1. AlMgO6SrTa (F-43m): GW (G0W0 from PBE) theoretical E_g 3.17 eV
2. rucklidgeite (Bi2PbTe4), free-standing 2D crystal, 2 layers: HSE06 hybrid DFT theoretical E_g 0.95 eV [experimental value: Bi2PbTe4 (R-3m): band gap = 0.23 eV (an indirect gap, at 17 K, by angle-resolved photoemission, on a single crystal)]
3. K3NaO8STe (P3m1): HSE03 theoretical E_g 4.13 eV
4. CuSe (P4/nmm): rev-vdW-DF2 theoretical E_g 0.00 eV
5. α-cristobalite-like CO2: GGA-PBEsol theoretical E_g 6.59 eV
6. CaHfS3 (R32): GW (G0W0 from PBE) theoretical E_g 2.81 eV
7. TiO (P-62m), (10-10) surface, 11.6 Å film: GGA-PBE theoretical E_g 0.00 eV
8. GaN4Sc3 (Cm): SCAN theoretical E_g 1.68 eV
9. AsFeSY(100) surface (P4/nmm), 8.9 Å film: GGA-PBEsol theoretical E_g 0.00 eV
10. GeSSb2Te3 (R3m): r2SCAN+rVV10 theoretical E_g 0.36 eV
11. N3NbZr2(10-10) surface (P-3m1), 8.4 Å film: GGA-PBE theoretical E_g 0.00 eV
12. quartz-type GeO2(0001) surface, 9.5 Å film: PBE0@PBE theoretical E_g 6.21 eV [experimental value: bulk GeO2 (hexagonal, quartz type, P3121): band gap = 6.6 eV]
13. InN(11-20) surface, 7.2 Å film: GGA-PBE theoretical E_g 0.51 eV [experimental value: bulk InN (P63mc): band gap = 0.7 eV (approximate)]
14. alpha-GeSe (Pnma), sheet, 3 layers: HSE06 hybrid DFT theoretical E_g 1.42 eV [experimental value: GeSe (Pnma): band gap = 1.26 eV (nanostructure, 4 layers, diffuse reflectance)]
15. zinc-blende GeSi(110) surface, 15.9 Å film, hydrogen-capped: optB86b-vdW theoretical E_g 0.94 eV [experimental value: Si0.5Ge0.5 (alloy, amorphous): optical gap = 1.43 eV (film, hydrogenated a-Si,Ge:H, about 50 at.% Ge, magnetron sputtered, Tauc plot)]
16. Pt2Ni3 (C2/m), (100) surface, 11.2 Å film: GGA-PBE theoretical E_g 0.00 eV
17. beta-tin-type InSb (I-4m2), (100) surface, 9.0 Å film: revPBE theoretical E_g 0.00 eV [experimental value: bulk InSb (cubic, F-43m): band gap = 0.18 eV (300 K)]
18. GeSiSn(110) surface (C2/m), 7.9 Å film, hydrogen-capped: GGA-PBE theoretical E_g 1.64 eV
19. 2H-SnS2 (P-3m1): HSE06@PBE theoretical E_g 2.29 eV [experimental value: band gap = 2.3 eV (hexagonal)]
20. As2Ga3Sb (P3m1): SCAN theoretical E_g 0.00 eV
21. Ba2MnCoO6 (P-3m1): r2SCAN meta-GGA theoretical E_g 0.00 eV
22. PbGeSSe (Pmn21), (010) surface, 11.5 Å film: MS2 theoretical E_g 0.77 eV
23. Se2Sn (P6222): PBE+D3 theoretical E_g 0.17 eV [experimental value: Se2Sn (P-3m1): band gap = 1.2 eV (300 K, optical absorption)]
24. Al2NP(11-20) surface (P3m1), 8.7 Å film: HSE06 hybrid DFT theoretical E_g 1.97 eV
25. B1 OZn: HSE06@PBE theoretical E_g 2.72 eV [experimental value: OZn (phase not stated): band gap = 3.2 eV (probably optical gap)]
26. CoNi6Pt (P4/mmm): revPBE theoretical E_g 0.00 eV
27. Ge2NCl (Pmn21), sheet, 2 layers: HSE06@PBE theoretical E_g 1.35 eV
28. AlP, thin film exposing the (110) face, about 8 Å thick, with As for the outermost P: r2SCAN+D4 theoretical E_g 1.52 eV
29. MnTe2Zn(10-10) surface (P-3m1), 7.1 Å film: GGA-PBE theoretical E_g 0.00 eV [experimental value: bulk MnTe2Zn (alloy, F-43m): optical gap = 2.0 eV (UV-vis-NIR absorption edge)]
30. Ge3Sn(100) surface (Pmn21), 8.4 Å film, hydrogen-capped: GGA-PBE theoretical E_g 1.18 eV
31. Al4As5Ga (Imm2): GGA-PBE theoretical E_g 1.39 eV
32. CoIrSi2 (P21): HSEsol theoretical E_g 0.00 eV